First-principles data

TaMn2 Laves phase by DFT (PBE) (remark: doubtful) → largest local magnetic moment (spin contribution) 0.444 Bohr magnetons
MgCaCl4, freestanding sheet by PBE+D3(BJ) → ionization potential (IP) 8.49 eV
Zn3Se2S (Cmc21) by DFT (PBEsol) → cell volume per atom 21.3 Å^3/atom
B4 magnesium monoxide, ε_biax = +1% in the (11-20) plane by DFT (PBEsol) → lattice parameter a 3.317 Å, c-axis lattice parameter 5.066 Å, ρ_calc 2.801 g/cm3, average nearest-neighbor distance ⟨d_NN⟩ 1.979 Å, min. O–1NN distance 1.979 Å, maximum first-shell bond length around oxygen 1.996 Å; vs observed: unstrained MgO (periclase, Fm-3m): density = 3.58 g/cm³ (298 K)
ordered Mg0.5Cd0.25Zn0.25Se (No. 99) by DFT (PBEsol) → ρ_calc 5.519 g/cm3, average nearest-neighbor distance ⟨d_NN⟩ 2.683 Å, lattice parameter a 3.863 Å, c-axis lattice parameter 10.93 Å, average distance from the Se site to its 6 nearest neighbors 2.732 Å
Cs2AuCuO4 (No. 38) by SevenNet-0 (machine-learned potential) → Hill-averaged shear modulus G_H 10.25 GPa, modulus of elasticity (Hill average) 27.42 GPa, Poisson's ratio from the Hill-averaged bulk and shear moduli 0.338, longitudinal sound velocity v_l (polycrystalline) 2.880 km s⁻¹, polycrystalline transverse sound velocity 1.426 km s⁻¹, θ_D from elastic constants 164.5 K
ordered In0.5Ga0.5As (No. 156) by HSE06 hybrid DFT → calculated energy band gap 0.44 eV; vs observed: In0.5Ga0.5As (alloy, F-43m): band gap = 0.72 eV (polycrystal, 300 K, direct, n = 5e16 to 2.5e18 cm-3, photoconductivity)
B2NP (No. 156), uniaxial [0001] strain of +3% by r2SCAN meta-GGA → cell volume per atom 9.0 Å^3/atom
Mo2Se3Te (P3m1), -2.4% biaxial strain in the (0001) plane by GW (G0W0 from LDA) → calculated direct band gap 1.447 eV; vs observed: Mo2Se3Te (alloy, P63/mmc): optical gap = 1.42 eV (1 layer, photoluminescence peak)
SnSi2O6 (C2) by DFT (PBEsol) → cell volume per atom 14.1 Å^3/atom
ordered Zr0.5Ti4.5Ge3 (No. 38), ε_biax = +1.6% in the (010) plane by DFT (PBEsol) → cell volume per atom 16.4 Å^3/atom
Fe2RuNiB2 (No. 42) by revPBE → net magnetic moment μ 0.81 μ_B/atom